Calculated properties

With DFT-PBEsol, we obtain for Ga3Al2As4Sb in R3m a cell length a of 4.074 Å, a c-axis lattice parameter of 49.96 Å, a theoretical density of 4.748 g/cm3, a mean nearest-neighbour (NN) spacing of 2.470 Å, a shortest Al–X distance (X in the first shell) of 2.468 Å and a first-shell Al bond distance (max.) of 2.661 Å. Calculations on Al$_{2}$PAs in Pmn2$_{1}$, #31 with DFT-PBEsol yield an ε$_{s}$ of 11. With DFT-PBEsol, we obtain for an isolated sheet of zinc dichloride a mean nearest-neighbour (NN) spacing of 2.445 Å, a thickness t measured between outermost atomic centres of 2.722 Å, a cell length a of 3.519 Å and a mean Zn-site bond distance (CN = 6) of 2.445 Å. Calculations on BaMnSb2 in I4/mmm (at 1.5 GPa) with DFT-PBE yield a volumetric strain of -3.636 %. Calculations on FeSeS in Pmn2$_{1}$, #31 (+2.4% biaxial strain in the (100) plane) with GW (G0W0 from PBEsol) yield a calculated VBM–CBM gap of 0.7 eV. Calculations on Ni$_{3}$LiCs$_{2}$F$_{12}$ in C2/m, #12 with PBE+U yield a calculated lowest unoccupied minus highest occupied band energy on the Brillouin-zone sampling grid (can exceed the band gap, 0 if smaller than 0.1 eV) of 1.14 eV. Calculations on ZrMnCsF$_{7}$ in Cmcm, #63 with DFT-r2SCAN yield a net spin moment of 0.5 Bohr magnetons per atom. With DFT-PBEsol, we obtain for In$_{2}$PtLi in Fm$\bar{3}$m, #225 an average DOS within approximately ±0.2 eV of the Fermi level of 0.248 states/eV per atom, a mean Fermi velocity ⟨v$_{F}$⟩ of 10.87 10⁵ m/s, a polarization-averaged intraband plasma energy of 7.024 eV and an orientation-averaged ρλ product of 11.72 10⁻¹⁶ Ω m². With PET-OMat-S (machine-learned potential), we obtain for GeSi$_{5}$ in P31m, #157 a cell volume per atom of 21 Å³/atom. With PET-OMat-S (machine-learned potential), we obtain for MgHgSbBr in R3m (remark: without LO-TO splitting) a maximum zone-center phonon frequency (no LO-TO splitting) of 255 1/cm. With MACE-MPA-0 (machine-learned potential), we obtain for θ-tantalum mononitride in P$\bar{6}$m2, #187 a cell volume per atom of 11 Å³/atom. Measurements on it find a volume of 10.78 Å³/atom (diffraction). Calculations on Sn$_{2}$CdMgO$_{4}$ in Pm, #6 with DFT-PBE yield a heat of formation of -1.5 eV/atom. With DFT-r2SCAN, we obtain for ZrTiSe$_{4}$ in Imma, #74 a heat of formation of -1.4 eV/atom. With PET-MAD-S 1.6 (machine-learned potential), we obtain for a sheet of WMo3O12 (+1% biaxial strain in its plane) a ΔE vs. the undeformed cell of 1.628 meV/atom and a mean normal membrane stress (tension positive) of 1.504 N/m. Calculations on an isolated sheet of hafnium disulphide with DFT-HSE06 yield a calculated min. direct gap of 3.016 eV. With DFT-PBEsol, we obtain for Al$_{4}$PtCo$_{2}$ in Cm, #8 (on the lattice of Co2NiAl4) an average DOS within approximately ±0.2 eV of the Fermi level of 0.501 states/eV per atom, a spin polarization around the Fermi energy of -11.32 % and a maximum site-projected spin moment of 0.343 Bohr magnetons. With HSE06@PBE, we obtain for rhombohedral bismuth triselenide in R$\bar{3}$m, #166 (-0.8% biaxial strain in the (0001) plane) a calculated min. direct gap of 0.552 eV. In experiments on unstrained Bi2Se3 (tetradymite, R-3m), the band gap is 0.27 eV (298 K). Calculations on Al$_{8}$CoNiIr$_{2}$ in C222, #21 with DFT-PBE yield a calculated VBM–CBM gap of 0.0 eV. With DFT-PBE, we obtain for NbW in P21/m a cell volume per atom of 17 Å³/atom. Calculations on Zn$_{5}$PbSe$_{3}$Te$_{3}$ in P3m1, #156 with PET-OMAD-S+D3(BJ) (machine-learned potential) yield a cell volume per atom of 26 Å³/atom. Calculations on Zr$_{2}$Ba$_{3}$S$_{7}$ in I4/mmm, #139 (-2.4% biaxial strain in the (001) plane, other dimensions held) with DFT-PBE yield an electron effective mass m* of 0.22 m_0. Calculations on HfCu$_{4}$S$_{4}$ in I$\bar{4}$2m, #121 with PET-OMAD-S (machine-learned potential) yield a heat of formation of -0.6 eV/atom. With DFT-PBE, we obtain for HfSiSe in P4/nmm (remark: doubtful: it includes the strain energy of another functional's geometry) a heat of formation of -1.0 eV/atom. Calculations on MoNbN$_{2}$ in Pmm2, #25 with PET-OMat-S (machine-learned potential) yield a B$_{0}$ of 341 GPa.